{"compound": "orthorhombic ordered In0.4Ga0.6P", "space_group": "Imm2, orthorhombic", "method": "HSE06", "cell volume per atom [Å3/atom]": 22.4}
{"compound": "1T-NbSe2", "space_group": "P-3m1", "method": "r2SCAN+D3(BJ)", "cell volume per atom [Å3/atom]": 21.8, "measured": "NbSe2 (P-6m2): volume = 21.56 Å³/atom (diffraction)"}
{"compound": "tetragonal FeIr8", "space_group": "I4/mmm, tetragonal", "system": "biaxially strained by +3% in the (001) plane", "method": "PBEsol", "cell volume per atom [Å3/atom]": 14.2}
{"compound": "tetragonal ZrNi8", "space_group": "I4/mmm, tetragonal", "method": "PBEsol", "cell volume per atom [Å3/atom]": 11.4}
{"compound": "FeGe2", "space_group": "P42/mnm", "method": "SCAN+rVV10", "cell volume per atom [Å3/atom]": 16.0}
{"compound": "tetragonal PuPd2Si2", "space_group": "I4/mmm, tetragonal", "system": "biaxially strained by +1.6% in the (110) plane", "method": "PET-OMat-S (machine-learned potential)", "cell volume per atom [Å3/atom]": 17.5}
{"compound": "hexagonal Sc3Co2Al4", "space_group": "P-6, hexagonal", "system": "antiferromagnetic order between adjacent (0001) planes", "method": "MS0", "cell volume per atom [Å3/atom]": 16.6}
{"compound": "monoclinic LaRuPbSi", "space_group": "P2_1/m, monoclinic", "system": "uniaxially strained by -1% along [010]", "method": "PBEsol", "cell volume per atom [Å3/atom]": 21.8}
{"compound": "KSnAs", "space_group": "P63mc", "method": "LDA", "cell volume per atom [Å3/atom]": 29.4, "measured": "volume = 31.21 Å³/atom (diffraction)"}
{"compound": "Y2GaAl", "space_group": "P4/mmm", "method": "MS1", "cell volume per atom [Å3/atom]": 23.1}
{"compound": "LaZnAlGaGe", "space_group": "P4mm", "method": "PET-OMAD-S (machine-learned potential)", "cell volume per atom [Å3/atom]": 19.5}
{"compound": "SrCa4Mg", "space_group": "P4/mmm", "method": "HISS", "cell volume per atom [Å3/atom]": 42.7}
{"compound": "tetragonal Cs4RbAuO2Se", "space_group": "P4/mmm, tetragonal", "method": "HSE06", "cell volume per atom [Å3/atom]": 36.9}
{"compound": "C17H13F3O5S", "space_group": "P-1", "method": "CHGNet 0.3.0+D3(BJ) (machine-learned potential)", "cell volume per atom [Å3/atom]": 9.8, "measured": "volume = 10.85 Å³/atom (273 K, diffraction)"}
{"compound": "cubic MoPt3", "space_group": "Pm-3m, cubic", "method": "SevenNet-0 (machine-learned potential)", "cell volume per atom [Å3/atom]": 15.7}
{"compound": "cubic Sr6AlInO2", "space_group": "Fm-3m, cubic", "method": "PET-MAD-S 1.6 (machine-learned potential)", "cell volume per atom [Å3/atom]": 28.2}